Compound; Symmetry; Case; Functional; Result; experiment
AlZr2; I4/mcm; -; r²SCAN with the coupling to phonons; Sommerfeld coefficient γ in r2SCAN 9.92 mJ/(mol K²); -
Hg3(SCN)2; C2/m; -; hybrid DFT (HSE06); calculated least direct gap 2.78 eV; -
CdPdLu; P-62m; -; DFT-PBE; calculated band gap 0.00 eV; -
CuLiO2; C2/m; -; an optimally tuned hybrid (PBE-based, with a spin-orbit correction); calculated excess of the least direct gap over the band gap, by the optimally tuned hybrid 0.47 eV; -
Sn2BaRaO6; Fm-3m; -; DFT (r2SCAN); "density-of-states mass of the electrons 0.18 mₑ; electron mass in the lightest direction 0.18 mₑ; electron mass in the heaviest direction 0.18 mₑ; electrons' distance to the next band at their edge 4.46 eV; density-of-states mass of the holes 7.52 mₑ; hole mass in the lightest direction 2.03 mₑ"; -
ZrTaN2; P63/mmc; -; DFT-PBEsol; "rise of pressure for each kelvin at fixed volume and 300 K by PBEsol 5.39 MPa/K; absolute value of the mean linear thermal expansion at 300 K by PBEsol 5.9 10⁻⁶/K"; -
Be2ZnBaO4; P-62c; -; hybrid DFT (HSE06); calculated least direct gap 4.38 eV; -
Sc7P3; P63mc; -; DFT-PBEsol; magnetic moment 0.00 μB per atom; -
ZrCaK2O4; C2/m; -; DFT (r2SCAN); static dielectric constant 18.1; -
Y4Rh9Ge5; R-3m; -; PBEsol, at 300 K with vibrations; volume at 300 K with vibrations by PBEsol 16.84 Å³ per atom; -
LiZnAs; P4/nmm; -; a fit to the RPA's screening (on r²SCAN's bands); inverse range of the screening 1.21 Å⁻¹; -
CsAu (caesium auride); P63/mmc; -; DFT (r2SCAN); magnetic moment 0.00 μB per atom; -
Sr2Fe2F10·H2O; Cmce; -; r²SCAN+U; volume 12.3 Å³ per atom; volume 12.35 Å³/atom (diffraction)
Ir2BaP2; I4/mmm; -; DFT-PBEsol; resistivity at 300 K of a square wire 8 nm wide 48.5 μΩ cm; -
BaKSb; P63/mmc; temperature: 300; Boltzmann equation in PET-MAD, on a structure that the potential relaxed and DFT didn't; "share of the lattice thermal conductivity that is tunnelling between modes at 300 K by the Boltzmann equation in a learned potential 11 %; share of the heat-carrying phonons' scattering that is by four-phonon collisions at 300 K by the Boltzmann equation in a learned potential 13 %; free path beyond which half of the heat is carried at 300 K by the Boltzmann equation in a learned potential 8.7 nm"; -
HgWO4 (mercuric tungstate); C2/c; -; hybrid DFT (HSE06); magnetic moment 0.00 μB per atom; -